Calculated properties

HfSbTe in No. 12, neutral vacant Sb site, 30-atom supercell, referenced to the pure elements | PET-OMAD-S (machine-learned potential) | defect formation enthalpy ΔHf 1.09 eV
martensitic NbCo₂Sn, neutral vacant Nb site (14-fold site), 32-atom supercell, referenced to the pure elements | r2SCAN (remark: doubtful) | defect formation enthalpy ΔHf 0.25 eV
HfZr₂SiC₄(11-20) surface in No. 156, 8.6-Å-thick slab | r2SCAN | CBM depth below vacuum 2.47 eV
FeSi-type ruthenium monosilicide in No. 198, Br substitutional on Ru, 1/16 substitution | SCAN | calculated ε(lowest unoccupied) − ε(highest occupied) 0.000 eV
Ga₂Al₄P₅As in No. 8, Pb substitutional on Al (site 3 of 4), 1/12 substitution | r2SCAN | cell length a 12.99 Å | b-axis lattice constant 3.921 Å | lattice parameter c 11.09 Å | mean distance between the dopant and its 4 nearest neighbours 2.680 Å | volume change per atom 2.303 %
Ca₄MgTe₃S₂ in No. 44 | r2SCAN | Te–neighbour distance averaged over the 6 closest atoms 3.086 Å
Sn2Se3 in Pnma, (010) surface, 6.0 Å film | r2SCAN (remark: doubtful: the cells may differ in a second way, such as a distortion that only some of them made, so their differences needn't come from the stated change) | CBM depth below vacuum 4.37 eV
Ag₃VTe₄ in No. 215, Bi substitutional on Te, 1/16 substitution | PET-MAD-S 1.6+D3(BJ) (machine-learned potential) | substitution energy E_sub 1.33 eV
Hf₃TiSe₈ in No. 164, Br substitutional on Se (site 3 of 4), 1/24 substitution | rVV10 | electronic DOS in a window of about ±0.4 eV centered on the Fermi energy 0.284 states/eV per atom
Cs2NH5 in Cm, (010) surface, 6.6 Å film | sX-LDA | calculated band-gap energy 2.92 eV
MgTaN₂ in No. 141, O substitutional on N, 1/16 substitution | LDA (remark: doubtful: it includes the strain energy of another functional's geometry) | substitution energy E_sub -2.23 eV
Rb2AgBiCl6 in I4/m, (100) surface, 14.6 Å film | r2SCAN+D3(BJ)-ATM | specific surface energy 0.28 J/m^2
Rb₄K₂Fe₂O₅ in No. 8, neutral vacant O site (site 2 of 3), 26-atom supercell, referenced to the pure elements | PBEsol (remark: doubtful) | defect formation enthalpy ΔHf 4.74 eV
YPt₂Ge in No. 194, Pd substitutional on Pt, 1/16 substitution | r2SCAN | cell length a 4.341 Å | lattice parameter c 9.126 Å | mean distance between the dopant and its 11 nearest neighbours 2.866 Å | volume change per atom 0.006 %
InAlPAs(100) surface in No. 25, 10.2-Å-thick slab | HSE06 | specific surface energy 0.73 J/m^2
Mg₂Pb₂S₃Se in No. 6, Sb substitutional on S (site 3 of 3), 1/12 substitution | PET-MAD-S 1.6 (machine-learned potential) | substitution energy E_sub 2.80 eV
Na₃H₂I(100) surface in No. 71, 8.6-Å-thick slab | WC | calculated min. direct gap 3.712 eV
TiIn₃ in No. 139, neutral In-on-Ti antisite, 36 atoms per supercell | HSE06 | electronic DOS in a window of about ±0.4 eV centered on the Fermi energy 0.363 states/eV per atom
Cd₆S₂Se₃Te in No. 156 | PBEsol | cell length a 4.281 Å | lattice parameter c 21.07 Å
Sr2Pd3AlSi4 in C222, Pt substituting for Pd (5-fold site), 1 in 9 | r2SCAN | electronic DOS in a window of about ±0.4 eV centered on the Fermi energy 0.348 states/eV per atom
indium(III) antimonide (InSb), thin (110)-oriented layer, t ≈ 8 Å, outermost Sb atoms replaced with P | PBEsol | electronic DOS in a window of about ±0.2 eV centered on the Fermi energy 1.050 states/eV per atom
Zn₄S₂SeTe in No. 156, neutral vacant Zn site (site 1 of 8), 48-atom supercell, referenced to the pure elements | SevenNet-l3i5 (machine-learned potential) | defect formation enthalpy ΔHf 1.66 eV
Cu₄SiGeTe₆ in No. 8 | rSCAN | electronic DOS in a window of about ±0.4 eV centered on the Fermi energy 0.199 states/eV per atom
rocksalt lanthanum nitride in No. 225 | r2SCAN | volume per atom 18.6 Å³ per atom [observed: volume 18.30 Å³/atom (diffraction)]
Co4Ga3Sn in R-3m, neutral Co-on-Ga antisite (8-fold site), 32-atom cell | r2SCAN | mean outward relaxation of the nearest neighbours around the defect -0.028 Å | largest displacement of a host atom 0.028 Å
SrSnSe₂ in No. 8 | HSE06 | calculated band-gap energy 0.76 eV
Cr3Si-type Mo₃Pt | HSE06 | electronic DOS in a window of about ±0.4 eV centered on the Fermi energy 0.718 states/eV per atom
Sc₂IrAl in No. 123 | HSEsol | calculated band-gap energy 0.00 eV
KTO (KTaO₃) in No. 65, neutral vacant K site, 30-atom supercell, referenced to the pure elements | BEEF-vdW (remark: doubtful: it includes the strain energy of another functional's geometry) | defect formation enthalpy ΔHf 3.69 eV
Sb₅Se₅S₂(100) surface in No. 12, 6.6-Å-thick slab | PBEsol | specific surface energy 0.36 J/m^2
Zr₃Ni₄Si₂(10-10) surface in No. 189, 10.9-Å-thick slab | r2SCAN | electronic DOS in a window of about ±0.2 eV centered on the Fermi energy 0.867 states/eV per atom
Nb₃Se₄(0001) surface in No. 176, 6.9-Å-thick slab | vdW-DF-C09 | electronic DOS in a window of about ±0.2 eV centered on the Fermi energy 0.621 states/eV per atom